Simulation summary

DFT-PBEsol predicts that tetragonal zirconia (-2.4% uniaxial deformation along [001]) (remark: without LO-TO splitting) has an ω$_{max}$(Γ) of 671 cm⁻¹. When unstrained ZrO2 (tetragonal, P42/nmc) is measured, the highest zone-centre phonon is 648 cm⁻¹ (powder, Raman spectroscopy).
MEAM (force field) predicts that MnFeNi6 (P4/mmm) (-0.8% uniaxial strain along [001]) has an E$_{strain}$ of 0.363 meV per atom and a uniaxial stress (+ tensile, − compressive) of -1.284 GPa.
PET-OMAD-S (machine-learned potential) gives GeN$_8$Si$_4$Sn (Pm) a mean atomic volume of 12 Å^3/atom.
PBE+U predicts that Gd$_6$Rh$_4$Te$_{15}$ (C2/m) has a net magnetization of 1.7 μB/atom.
MS2 gives CoPtSi$_2$ (P2$_1$) (+1.5% equibiaxial strain in (010)) a density of electronic states g(E) within roughly 0.2 eV on either side of the Fermi level of 0.375 states/eV per atom.
DFT-PBEsol predicts that AsBaSr (I4/mmm) has a mean atomic volume of 33 Å^3/atom.
PET-MAD-S 1.6 (machine-learned potential) gives BInN$_8$Y$_6$ (C2/m) a formation energy from the elements of -1.5 eV per atom.
DFT-PBE gives C$_2$CdS$_6$Zn (R$\bar{3}$) a unit-cell parameter a of 5.919 Å, a unit-cell parameter c of 18.99 Å, a theoretical density of 3.408 g/cm³ and an average nearest-neighbor distance of 1.898 Å.
HSE06@PBE gives AsGa$_3$PSb (Cm) a computed E$_g$ of 1.1 eV.
PBE+U predicts that Mn2SeO4 (Fddd) has a largest atomic spin magnetic moment of 4.610 μB.
MACE-MPA-0+D3(BJ) (machine-learned potential) predicts that Lu2TaNbO8 (P2) has a bulk elastic modulus of 153 GPa.
DFT-r2SCAN predicts that InGa2AlO6 (R3) (remark: without LO-TO splitting) has an ω$_{max}$(Γ) of 696 cm⁻¹.
DFT-r2SCAN predicts that MnO$_8$Te$_3$Zn (C2) has a net magnetization of 0.0 μB/atom.
PET-OMat-S (machine-learned potential) gives MoP$_4$Ta$_2$W (Pm) a bulk elastic modulus of 176 GPa.
GFN1-xTB (tight binding) gives Sn3Ge7 (R3m) (+2.25% biaxial strain in the (0001) plane) a mean atomic volume of 27 Å^3/atom.
rev-vdW-DF2 gives Ge$_2$S$_3$Se (P3m1) (keeping the Pt$_2$S$_3$Se lattice) a computed E$_g$ of 0.0 eV.